{"compound": "tetragonal In3Ru", "space_group": "P4_2/mnm", "system": "single point on the r2SCAN geometry", "method": "r2SCANh", "calculated direct gap Eg^dir [eV]": 1.21}
{"compound": "tetragonal erbium vanadate", "space_group": "I4_1/amd", "method": "optB88-vdW", "isotropic modulus of rigidity [GPa]": 53.9, "isotropic modulus of elasticity E [GPa]": 144, "effective isotropic Poisson ratio": 0.333, "C11 [GPa]": 264, "C12 [GPa]": 53.2, "C13 [GPa]": 88.9, "measured": "C11 = 256.6 GPa (Brillouin scattering), C12 = 53 GPa (Brillouin scattering), C13 = 79 GPa (Brillouin scattering)"}
{"compound": "hexagonal perovskite Ba5Nb4O15", "system": "single point on the r2SCAN geometry", "method": "r2SCAN with independent particles and HSE06's gap, at long wavelengths", "refraction index": 2.13, "birefringence δ": 0.0984}
{"compound": "cubic HfRh3", "space_group": "Pm-3m", "method": "OFR2", "a-axis length [Å]": 3.898, "measured": "a = 3.916 Å (Cu3Au type)"}
{"compound": "monoclinic GeP4Rb4S12", "space_group": "C2/c", "method": "B3LYP", "volume per atom [Å3/atom]": 32.8, "measured": "volume = 27.35 Å³/atom (293 K, diffraction)"}
{"compound": "spinel LiO4Ti2", "space_group": "Fd-3m", "method": "revPBE+D3", "volume per atom [Å3/atom]": 10.4, "measured": "volume = 10.55 Å³/atom (diffraction)"}
{"compound": "ferroelectric LiNbO3", "space_group": "R3c", "method": "HSE", "remark": "of the electrons alone, at long wavelengths", "refraction index": 2.13, "birefringence δ": 0.0637, "measured": "refractive index = 2.21 (at 1550 nm), size of the birefringence = 0.086 (single crystal, at 633 nm)"}
{"compound": "hafnium indium carbide MAX phase", "method": "vdW-DF3-opt2", "formation energy [eV atom⁻¹]": -0.75}
{"compound": "orthorhombic zinc silicon nitride", "method": "r2SCANh", "formation energy [eV atom⁻¹]": -0.99}
{"compound": "L10 platinum manganese", "method": "PBE0", "a-axis length [Å]": 2.876, "c [Å]": 3.650, "measured": "a = 2.83, c = 3.66 Å (diffraction)"}
{"compound": "C15 Rh2Sm", "method": "LDA", "formation energy [eV atom⁻¹]": -0.69, "measured": "formation enthalpy = -196.5 kJ/mol, or -0.6789 eV/atom (direct synthesis calorimetry at 1273 K)"}
{"compound": "cubic potassium fluoride", "space_group": "Fm-3m", "method": "SCAN", "C33 [GPa]": 82.2, "C44 [GPa]": 11.8, "C66 [GPa]": 11.8, "measured": "C44 = 12.81 GPa (single crystal, 298 K)"}